First-principles data

We ran r²SCAN on orthorhombic Cs2 Pd2 Pt1 Se4 [Fmmm] and found that its distance from Cs to its farthest first-shell neighbor is 4.353 angstrom.

When trigonal C1 Ge1 Sn6 [P3m1] ((0001) plane strained biaxially by +2.4%, remaining dimensions unchanged) is calculated with r²SCAN, the average nearest-neighbour interatomic distance is 2.574 angstrom, the d_min(C–first shell) is 2.216 angstrom and the distance from C to its farthest first-shell neighbor is 2.216 angstrom.

When cubic Ir1 Rh3 [Pm3̄m] is calculated with PET-OMat-S (machine-learned potential) (remark: without LO-TO splitting), the maximum zone-center phonon frequency (no LO-TO splitting) is 214 cm^-1.

When cubic Mo3 Nb1 [Fm3̄m] is calculated with r²SCAN, the DOS within ~0.2 eV of EF is 0.507 states/eV per atom and the average Fermi velocity is 7.091 10⁵ m/s.

We ran LDA on monoclinic As3 Bi2 P3 S12 [Pm] (remark: doubtful: it includes the strain energy of another functional's geometry) and found that its heat of formation is -0.2 eV per atom.

When tetragonal Ge1 Mg4 Se5 [I4/m] (+1% biaxial strain parallel to (001)) is calculated with LDA, the calculated Eg is 0.9 eV.

When MgHfIrIn [F-43m] is calculated with GGA-PBEsol, the CBM effective mass is 1.05 m_0.

We ran GGA-PBEsol on orthorhombic Mg3 S1 Se2 [Immm] (at 2.5 gigapascals) and found that its calculated Eg is 2.0 eV.

We ran r²SCAN on orthorhombic Ag3 P1 S4 [Pmn2₁] (-0.5% biaxial strain parallel to (100)) and found that its cell parameter a is 7.677 angstrom, its unit-cell parameter b is 6.875 angstrom, its lattice constant c is 6.477 angstrom, its calculated density is 4.690 g/cm^3, its average nearest-neighbour interatomic distance is 2.232 angstrom and its d_min(S–first shell) is 2.046 angstrom. Experiment gives Ag3 P1 S4 (Pmn21) a = 7.638, b = 6.853, c = 6.498 Å (single crystal, 296 K, single-crystal XRD, on the paper's own axes).

When cubic Ba6 Se8 Zr1 [Fm3̄m] is calculated with r²SCAN, the heat of formation is -2.2 eV per atom.

When cubic Cl1 Cs3 O4 Te1 [P4̄3m] is calculated with MACE-MPA-0 (machine-learned potential), the bulk elastic modulus is 12 GPa.

When tetragonal Au2 Cu1 [I4/mmm] is calculated with SCAN, the DOS within ~0.2 eV of EF is 0.243 states/eV per atom and the average Fermi velocity is 11.29 10⁵ m/s.

When monoclinic Sb1 Sc1 Se3 [P2₁/m] (uniaxial [100] strain of -1%) is calculated with LDA, the calculated Eg is 0.5 eV.

When hexagonal Ir1 Na1 Te2 [P6₃/mmc] (-1.5% biaxial strain parallel to (0001)) is calculated with PET-OMat-S (machine-learned potential), the strain energy is 3.878 meV per atom and the half-trace of the in-plane stress tensor (compression negative) is -1.544 GPa.

We ran r²SCAN on cubic Cl6 Cs2 Rb1 Rh1 [Fm3̄m] (shear strain of +4.5% between the [110] and [001] directions) and found that its average nearest-neighbour interatomic distance is 2.702 angstrom, its d_min(Rb–first shell) is 3.069 angstrom and its distance from Rb to its farthest first-shell neighbor is 3.070 angstrom.

When anatase TiO2 [I41/amd] is calculated with PET-OMAD-S (machine-learned potential), the bulk elastic modulus is 191 GPa. As measured, it has a bulk modulus of 183 GPa (anatase).